Crystal & Space group & System & Method & Volume per atom [Å³ per atom] & measured \\
\hline
tetragonal Sc4ZrHg & P4/mmm & - & HSE06 & 23.9 & - \\
orthorhombic LaZn4Ga2 & Cmmm & - & HSE06 & 18.5 & - \\
orthorhombic HfSe3 & Cmcm & +1% biaxial strain parallel to (010) & rev-vdW-DF2 & 24.1 & - \\
tetragonal Ru3ZnSi2 & P4/mmm & at p = 3 GPa & PET-OMat-S (machine-learned potential) & 12.9 & - \\
Ir3GaC & Pm-3m & - & r2SCAN+rVV10 & 13.3 & - \\
tetragonal Ag2MnSiS4 & I-42m & FM configuration & vdW-DF2 & 23.4 & - \\
TaPdCuIn & F-43m & - & PBEsol & 15.9 & - \\
NiAs-type PtSn & P63/mmc & +0.75% biaxial strain in the (11-20) plane & r²SCAN & 20.5 & unstrained PtSn (P63/mmc): volume = 19.91 Å³/atom (diffraction) \\
Ag2GeS3 & Cmc21 & +2.4% biaxial strain in the (100) plane & PBEsol & 21.9 & unstrained Ag2GeS3 (Cmc21): volume = 22.06 Å³/atom (diffraction) \\
rhombohedral Pb2CdSnTe4 & R3m & under uniaxial strain of -1.5% in the [0001] direction & r²SCAN & 32.3 & - \\
wurtzite-stannite Cu2ZnGeS4 & Pmn21 & +1.6% uniaxial strain along [010] & r²SCAN & 18.6 & - \\
tetragonal BeNi2Si & P4/mmm & - & r2SCAN+rVV10 & 9.8 & - \\
YZrTaO6 & P-31c & - & PBEsol & 13.1 & - \\
Sr2Au3AlGe4 & P-4m2 & - & r²SCAN & 21.2 & - \\
orthorhombic Mn6C2O & Cmmm & - & r²SCAN & 11.3 & - \\
monoclinic Sn2BiAsSe2S3 & Cm & - & r²SCAN & 27.3 & - \\
triclinic AlPSSe3 & P1 & - & r²SCAN & 25.8 & - \\
tetragonal FeCo2Ga3 & P4/mmm & - & PBEsol & 11.5 & - \\
cubic TaSb & P2_13 & - & M06-SX & 19.7 & - \\
trigonal CuSbF6 & P-31c & - & r2SCAN+D3(BJ) & 13.4 & - \\
monoclinic PtNb2S4Se2 & C2/m & - & r2SCAN+D3(BJ) & 20.1 & - \\
orthorhombic Co2PtGaGe & Amm2 & at p = 6 GPa & PBEsol & 14.1 & - \\
hexagonal PF3 & P6_3mc & at p = 4 GPa & HSE06+D3 & 13.7 & - \\
trigonal ZrPt2SSe5 & P3m1 & - & rev-vdW-DF2 & 21.8 & - \\